DFT results

HSE predicts that the Co-Cu-In compound Co4CuIn (F-43m, #216) (parallel spins) has a maximum spin magnetic moment on a single atom of 1.874 μ_B.
HSE gives manganese gallium aluminum nitride (Mn4GaAlN2) (P-6m2, #187) (with the lattice vectors of Ti4GaAlN2) a maximum spin magnetic moment on a single atom of 3.851 μ_B.
TASK gives francium chromium sulfide (FrCrS2) (R-3m, #166) (AFM ↑↑↓↓) a maximum spin magnetic moment on a single atom of 3.278 μ_B.
PBEsol+SOC predicts that SrCu3Si4O12 (Im-3, #204) has a maximum spin magnetic moment on a single atom of 0.603 μ_B and a maximum on-site orbital magnetic moment (absolute value) of 0.059 μ_B.
PBEsol+SOC gives manganese indium tantalum oxide (Mn2InTaO6) (R3, #146) a maximum spin magnetic moment on a single atom of 4.357 μ_B and a maximum on-site orbital magnetic moment (absolute value) of 0.007 μ_B.
DFT-LDA predicts that manganese tungsten oxide (Mn3WO6) (R-3, #148) (uniaxially strained by -1.5% along [11-20], zero transverse strain) (remark: not the ground state) has a maximum spin magnetic moment on a single atom of 4.246 μ_B. In the lab, unstrained Mn3WO6 (Ni3TeO6-type, R3) shows an ordered moment of 4.2 μB (for Mn, 5 K, neutron powder diffraction).
vdW-DF2 predicts that KNp2Te6 (Immm) (+1% biaxial strain in the (001) plane) (remark: doubtful: the k-mesh, or the interpolation on it, may be too coarse) has a maximum spin magnetic moment on a single atom of 3.404 μ_B.
GGA-PBEsol gives rubidium lithium nickel fluoride (Rb2LiNiF6) (Fm-3m, #225) (FM) a maximum spin magnetic moment on a single atom of 0.791 μ_B.
HSE gives potassium nickel chloride (K2NiCl4) (I4/mmm, #139) a maximum spin magnetic moment on a single atom of 1.727 μ_B.
HISS predicts that lanthanum neodymium tin oxide (LaNd2SnO) (P4/mmm, #123) (remark: doubtful: the cells may be in different spin or electronic states, so their differences needn't come from the stated change) has a maximum spin magnetic moment on a single atom of 3.012 μ_B.
GGA-PBEsol gives LiFeBr2I2 (C2, #5) a maximum spin magnetic moment on a single atom of 3.568 μ_B.
HSE predicts that strontium vanadium fluoride (SrVF6) (R-3m, #166) has a maximum spin magnetic moment on a single atom of 0.957 μ_B.
r²SCAN gives barium aluminum vanadium oxide (BaAl2V2O8) (P-3, #147) a maximum spin magnetic moment on a single atom of 0.982 μ_B.
GGA-PBEsol predicts that iron cobalt carbide (FeCoC) (P2/m, #10) (parallel spins) has a maximum spin magnetic moment on a single atom of 1.282 μ_B, a DOS near EF (about ±0.4 eV) of 0.981 states/eV per atom and a spin polarization near EF of -35.98 %.
r²SCAN+rVV10 predicts that C8H12Cl4N4O2V2 (P-1, #2) (pressure: 0.5 GPa) has a maximum spin magnetic moment on a single atom of 0.732 μ_B.
r²SCAN predicts that vanadium(III) oxyfluoride (VOF) (P41212, #92) has a maximum spin magnetic moment on a single atom of 1.645 μ_B.
BLYP gives manganese zinc tungsten oxide (MnZn2WO6) (P1, #1) (up-up-down spin configuration) a maximum spin magnetic moment on a single atom of 4.424 μ_B and a relative total energy (ferromagnetic start = 0) of -12.45 meV per Mn atom.
HSE predicts that VSe (P63/mmc) (-1% biaxial strain in the (0001) plane) (remark: not the ground state) has a maximum spin magnetic moment on a single atom of 2.730 μ_B, an elastic strain energy of 1.876 meV per atom and an average in-plane stress (σxx + σyy)/2 (tensile > 0) of -1.560 GPa.
AK13 predicts that BaFeSb2O6 (R3, #146) has a maximum spin magnetic moment on a single atom of 3.724 μ_B.
HSEsol predicts that rubidium sodium manganese hydride (Rb2NaMnH6) (P-3m1, #164) has a maximum spin magnetic moment on a single atom of 2.145 μ_B.
GGA-PBEsol gives MnGe4S5 (I4, #79) (FM) a maximum spin magnetic moment on a single atom of 4.224 μ_B.
r²SCAN predicts that MgCrSi4O10 (P4/ncc, #130) has a maximum spin magnetic moment on a single atom of 3.250 μ_B.
rSCAN predicts that beta-oxygen has a maximum spin magnetic moment on a single atom of 0.587 μ_B.
HSE predicts that chromium gallium fluoride (CrGaF6) (P3, #143) has a maximum spin magnetic moment on a single atom of 2.859 μ_B and a ΔE vs. R-3 order of 0.316 meV per atom.
GGA-PBEsol predicts that strontium iron tungstate (Sr2FeWO6) (Fm-3m, #225) ((111)-layered antiferromagnetic order) has a maximum spin magnetic moment on a single atom of 0.000 μ_B and an energy relative to the ferromagnetically initialized state of -253.6 meV per Fe atom. Experimentally, Sr2FeWO6 (P21/c) has an ordered moment of 3.86 μB (for Fe, 10 K, neutron powder diffraction).
LAK gives pyrochlore Lu2V2O7 (Fd-3m) (at 8 GPa) a maximum spin magnetic moment on a single atom of 0.999 μ_B. As measured, Lu2V2O7 (Fd-3m) at ambient pressure has an ordered moment of 0.95 μB (powder, for V, 5 K, SQUID saturation moment per V).
GGA-PBEsol predicts that K2MnGeF6 (R-3, #148) (parallel spins) has a maximum spin magnetic moment on a single atom of 4.504 μ_B.
r²SCAN predicts that manganese titanium chloride (MnTiCl6) (R-3, #148) has a maximum spin magnetic moment on a single atom of 4.475 μ_B.
LAK gives potassium gadolinium ruthenium oxide (KGdRu2O6) (P4/mmm, #123) (remark: doubtful) a maximum spin magnetic moment on a single atom of 6.715 μ_B.
RS-DDH predicts that silver copper fluoride (Ag2CuF4) (Cmce, #64) ((001)-plane biaxial strain: +1%, cell clamped out of plane) has a maximum spin magnetic moment on a single atom of 0.786 μ_B.
optPBE-vdW gives Sr2MnN2O8 (C2/m, #12) a maximum spin magnetic moment on a single atom of 4.400 μ_B.
HSE gives MoPt2Se4Te2 (Cm, #8) a maximum spin magnetic moment on a single atom of 1.364 μ_B.